Calculated properties

Experimentally, MgTe (F-43m) has a band gap of 3.5 eV (quoted in the Experimental column of Table 1). We ran GW (G₀W₀@PBE) on MgTe (space group P63/mmc) and found that its theoretical smallest direct gap is 1.619 eV.
When tetragonal SnSi3Ge4 (space group P-4m2, no. 115) (uniaxially strained by +0.8% along [001]) is calculated with PBE, the mean transverse strain is -0.213 %.
When CoAsO3 (space group R3c) is calculated with MACE-MPA-0 (machine-learned potential) (remark: doubtful: it relaxed to a cell whose proportions differ from the given one's by over 8%), the volume is 13.8 Å³ per atom.
We ran r²SCAN+D3(BJ) on WSeTe (space group P-3m1) and found that its volume is 22.9 Å³ per atom.
We ran PBE on orthorhombic In2GaP3 (space group Imm2, no. 44) (remark: doubtful: it includes the strain energy of another functional's geometry) and found that its energy of formation is -0.28 eV per atom.
When trigonal SnSSe (space group P3m1, no. 156) (fixed GeSSe cell) is calculated with LDA, the elastic constant C44 is 17.67 GPa.
We ran PBE on orthorhombic ZrTaCu2 (space group Pmma, no. 51) and found that its volume is 16.4 Å³ per atom.
We ran LDA on tetragonal Ta2SiC (space group P4/mmm, no. 123) and found that its theoretical band gap is 0.00 eV.
When trigonal W2TeO9 (space group P-3m1, no. 164) is calculated with MACE-MPA-0 (machine-learned potential) (remark: without LO-TO splitting), the top optical phonon is 960 cm⁻¹.
We ran WC on K3Cl2Br (space group Immm) and found that its theoretical smallest direct gap is 4.846 eV.
We ran PET-OMat-S (machine-learned potential) on rhombohedral VMoN2 (space group R-3m, no. 166) and found that its lowest optical phonon at the zone centre (negative if imaginary) is 98.15 cm⁻¹.
We ran rev-vdW-DF2 on Sn4SSe3 (space group Pm) (+2% uniaxial strain along [001]) and found that its energy relative to the unstrained cell is 1.484 meV/atom and its uniaxial stress, positive in tension is 0.884 GPa.